rSCAN run on gamma′-tetrairon nitride, nonmagnetic calculation (remark: doubtful: it includes the strain energy of another functional's geometry) finished: energy relative to the ferromagnetically initialized state = 904.3 meV per Fe atom
PET-MAD-S 1.6 (machine-learned potential) run on W-Au-Al compound W2AuAl5 (P4/mmm, #123), +1% equibiaxial strain in (001) finished: strain energy = 3.925 meV per atom, average in-plane stress (tensile positive) = 3.901 GPa
GGA-PBE run on CoAg2Al2 (R-3m), spins ferromagnetic finished: magnetic moment per atom = 0.10 μB per atom
PET-MAD-S 1.6+D3(BJ) (machine-learned potential) run on indium gallium nitride (In3GaN4) (Pm, #6), +1% equibiaxial strain in (010) finished: strain energy = 2.325 meV per atom, average in-plane stress (tensile positive) = 2.635 GPa
PBE+D3(BJ) run on TaSbI (P3m1, #156), in the unit cell of TaAsI finished: mean nearest-neighbour distance = 2.763 Å, ⟨d⟩ from the Sb site to its 3 NNs = 2.747 Å
GGA-PBEsol run on Sn-Bi compound Sn3Bi2 (Pn-3m, #224) finished: lattice constant a = 7.205 Å, crystallographic density D_x = 6.873 g cm⁻³, mean nearest-neighbour distance = 3.120 Å, minimum distance from Bi to its nearest neighbors = 3.120 Å, distance from bismuth to the furthest atom in its first coordination sphere = 3.120 Å
PBE+U run on Ag2MnCoO3 (P212121) finished: lattice constant a = 6.343 Å, b = 6.544 Å, cell length c = 10.24 Å
GGA-PBEsol run on iron bismuth oxide (FeBiO3) (R3c, #161) (remark: not the ground state) finished: N(E) within ~0.2 eV of E_F = 0.603 states/eV per atom, electron spin polarization in an energy window around E_F = -64.05 %, maximum local spin moment = 2.794 μ_B; vs experiment: ordered moment = 3.9 μB (for Fe, give or take 0.2, including the spin that spreads onto neighbouring oxygen, at 5 K, by inelastic neutron scattering, on a single crystal)
GGA-PBEsol run on aluminum telluride (Al7Te10) (R32, #155), +0.5% equibiaxial strain in (10-10) finished: volume = 31.7 Å³/atom
TPSS run on MgO (Fm-3m), at 4.5 GPa finished: orientationally averaged effective hole mass (harmonic average) = 0.880 m0
GGA-PBEsol run on MoSe2, sheet, +1.2% uniaxial strain in its plane, at right angles to a shortest lattice vector (remark: without LO-TO splitting) finished: highest optical phonon frequency at Γ = 354 cm^-1
GGA-PBE run on Ba2YNbO6 (BYNO) (Fm-3m, #225), -0.75% equibiaxial strain in (110) finished: volume = 15.2 Å³/atom; vs experiment: unstrained Ba2YNbO6 (Fm-3m): volume = 14.99 Å³/atom (diffraction)
GGA-PBEsol run on LiBiF6 (lithium hexafluorobismuthate) (R-3, #148) (remark: doubtful) finished: lattice constant a = 5.187 Å; vs experiment: a = 5.18 Å (powder)
SevenNet-0 (machine-learned potential) run on HfGeSi2O8 (C2, #5) finished: volume = 19.2 Å³/atom
GGA-PBEsol run on Li4NiF7 (F-43m) finished: magnetic moment per atom = 0.08 μB per atom
GGA-PBE run on hafnium titanium vanadium oxide (HfTi2VO8) (Pmmm, #47) finished: lattice constant a = 3.034 Å, b = 6.622 Å, cell length c = 6.625 Å, crystallographic density D_x = 5.654 g cm⁻³, mean nearest-neighbour distance = 1.971 Å, minimum distance from Ti to its nearest neighbors = 1.943 Å
GGA-PBEsol run on NaTiNBr (R3m, #160) finished: volume = 15.8 Å³/atom
GGA-PBE run on AgCuIn4 (I422) finished: E_form = 0.00 eV atom⁻¹
GGA-PBE run on holmium terbium chromium germanide (Ho2TbCr2Ge2) (Pbcm, #57) finished: volume = 21.5 Å³/atom
PBE+D3(BJ) run on W2S3Te (Imm2, #44) finished: lattice constant a = 3.234 Å, b = 25.82 Å, cell length c = 5.559 Å, crystallographic density D_x = 8.462 g cm⁻³, mean nearest-neighbour distance = 2.458 Å, minimum distance from W to its nearest neighbors = 2.393 Å
GGA-PBEsol run on Hg2AsI (R3m, #160), -1.6% equibiaxial strain in (0001) finished: volume = 32.7 Å³/atom
GGA-PBEsol run on Pb3GeSn2 (Imm2, #44) finished: volume = 35.7 Å³/atom
GGA-PBE run on magnesium zinc oxide (MgZnO2) (Pmc21, #26) finished: min. optical phonon freq. at Γ (imag. as negative) = 101.4 cm^-1, mean clamped-ion dielectric constant = 3.688, zero-frequency electronic refractive index (directional average) = 1.920
GGA-PBEsol run on calcite-type gallium borate (R-3c, #167) finished: theoretical energy band gap = 4.16 eV